Calculated properties

Ag2RhI6 in R-3 | r2SCAN+D3(BJ) | energy of formation: -0.49 eV per atom
Al4Zr2C5 in C2/m, Mo substituting for Zr, 1 in 6 | PBEsol (remark: doubtful: it relaxed to a cell whose proportions differ from the given one's by over 8%) | density of states within about 0.4 eV of the Fermi level: 0.203 states/eV per atom
MgHgZnCdS4 in Pm | PBEsol (remark: doubtful: it relaxed to a cell whose proportions differ from the given one's by over 8%) | hole mass (harmonic mean over directions): 0.396 m_e | energy of mixing from MgHgZn2S4 and MgHgCd2S4 in the R3m structure: -1.451 meV/atom
CoC14N2H18O5 in Pm | HSE06 | calculated widest gap near the Fermi level: 3.115 eV | calculated gap between filled and empty levels: 3.115 eV | largest spin moment on one atom: 2.712 μB
hilgardite-1A (Ca2H2B5O10Cl), neutral O vacancy (site 5 of 10), 40-atom cell, from the pure elements | WC (remark: doubtful: it includes the strain energy of another functional's geometry) | defect formation energy: 6.01 eV
Ru5Ni2(10-11) in R-3m, 11.4 Å film | vdW-DF3-opt1 (remark: doubtful: it includes the strain energy of another functional's geometry) | surface energy: 2.90 J/m²
CsBi2F7(100) in Cmmm, 3.6 Å film | HISS | electron affinity: 2.32 eV
Hf2Se3 in R-3, S substituting for Se, 8.33% S | PBEsol | density of states within about 0.4 eV of the Fermi level: 0.399 states/eV per atom
VAgGa in P4/nmm, Ti on the vanadium site, 1 in 8 | r2SCAN+SOC | density of states within about 0.4 eV of the Fermi level: 0.475 states/eV per atom
MgAl2Se4 in I-4, neutral Mg vacancy, 35-atom cell | TASK | calculated widest gap near the Fermi level: 4.066 eV | calculated gap between filled and empty levels: 0.000 eV
Sr2HfS4(100) in Pbam, 7.3 Å film | HSE12s+SOC | ionization potential: 5.39 eV
HfTiAl4 in F-43m, Zn on the Al site, 1 in 32 | SCAN+rVV10 | density of states within about 0.4 eV of the Fermi level: 0.378 states/eV per atom
kotulskite (PdTe) in P63/mmc, Bi substituting for Te, 1 in 16 | r2SCAN | density of states within about 0.4 eV of the Fermi level: 0.481 states/eV per atom
L12 TiPt3, Ru on the Ti site, 1 in 8 | HSE06 (remark: doubtful) | substitution energy: 3.62 eV
CrNi14Ga in P4/mmm, neutral Ni vacancy (site 2 of 5), 32-atom cell, from the pure elements | PBEsol | defect formation energy: 1.53 eV
In2Ga2As3Sb in Pmm2, neutral Sb-on-Ga antisite defect (next to 2 As and 2 Sb), 32-atom cell | r2SCAN | net spin moment of the cell: 0.000 μB | largest spin moment on one atom: 0.000 μB
BaMgSe2O8 in R-3 | PBEsol | energy of formation: -1.63 eV per atom
Ni5Cu(11-20) in P-6m2, 4.9 Å film | PBEsol | mean distance to the nearest neighbour: 2.370 Å | distance between the film's outermost nuclei: 3.615 Å | shortest distance between two atoms: 2.363 Å
Ag2Al(110) in P4/nmm, 8.1 Å film | r2SCAN | mean distance to the nearest neighbour: 2.806 Å | distance between the film's outermost nuclei: 6.136 Å | shortest distance between two atoms: 2.781 Å
beta-B3Si, Cl on the B site (site 2 of 4), 1 in 48 | HSE06 (remark: doubtful) | calculated widest gap near the Fermi level: 0.749 eV [experiment: undoped B3Si (Imma): band gap = 2.0 eV (diffuse reflectance)]
La8Sb5Te in I-4, neutral La vacancy (site 1 of 2), 28-atom cell | PBEsol | density of states within about 0.4 eV of the Fermi level: 0.879 states/eV per atom
YScAu2Ga2, (11-20) film, about 9 Å thick | r2SCAN | work function: 4.32 eV
YGe in Pnma, Sb on the Ge site, 1 in 16 | LDA | density of states within about 0.4 eV of the Fermi level: 0.498 states/eV per atom
Ta4BiS7 in R-3m, far pair | rVV10 (remark: doubtful) | interaction energy of the pair (negative for attraction): -0.118 eV